Computed values

| compound | symmetry | theory | remark | K_0 [GPa] | observed |
|---|---|---|---|---|---|
| α-SnSe | Pnma | r²SCAN | - | 24 | bulk modulus = 31.1 GPa (alpha-SnSe, GeS type, orthorhombic Pnma, synchrotron powder XRD in DAC) |
| rock-salt TaC | - | LAK | - | 336 | bulk modulus = 330 GPa |
| brucite Mg(OH)2 | #164 | optB86b-vdW | - | 52 | bulk modulus = 46 GPa (Brillouin scattering) |
| hexagonal ReB2 | - | RPBE | - | 329 | bulk modulus = 383 GPa (hexagonal ReB2 type, 295 K, resonant ultrasound spectroscopy) |
| carobbiite (KF) | - | HSE06+D3 | - | 37 | bulk modulus = 30.5 GPa (rocksalt, 293 K) |
| wolframite-type MnWO4 | - | PBE+D3, under hydrostatic pressure | D3 may have made this false | 131 | bulk modulus = 131 GPa (single crystal, high-pressure single-crystal diffraction of Macavei and Schulz) |
| spinel ZnGa2O4 | #227 | LDA | - | 205 | bulk modulus = 233 GPa (spinel) |
| Ti2InC | #194 | PBE | - | 127 | bulk modulus = 148 GPa (211 MAX phase, hexagonal, powder, 300 K, high-pressure synchrotron XRD in DAC) |
| iron pyrite (FeS2) | - | vdW-DF2 | - | 113 | bulk modulus = 147.4 GPa (pyrite) |
| galena (PbS) | Fm-3m | PBEsol | - | 60 | bulk modulus = 62.2 GPa (galena, single crystal, 298 K, from single-crystal elastic constants) |
| Bi2ZnB2O7 | #32 | BLYP | - | 78 | - |
| bcc Cr | - | revPBE+D3 | - | 220 | bulk modulus = 162 GPa (bcc, 298 K, from elastic constants) |